## PdPtS2 in Pmmm
PET-OMat-S (machine-learned potential) results
cell volume per atom: 19.2 Å³/atom

## SiC in Cmmm
rev-vdW-DF2 results
remark: doubtful: the k-mesh, or the interpolation on it, may be too coarse; without LO-TO splitting
ω_max(Γ): 1411 cm⁻¹
observed: SiC (3-layer polytype, F-43m): highest zone-centre phonon 795 cm⁻¹ (Raman)

## AgHg2AlSe4 in I-42m
hybrid DFT (HSE06) results
calculated smallest direct gap: 0.953 eV
hole eff. mass (directional harmonic avg.): 0.314 m₀

## In5GaS8 in I-4, +1% uniaxial strain along [110]
PET-OMAD-S (machine-learned potential) results
remark: without LO-TO splitting
ω_max(Γ): 323 cm⁻¹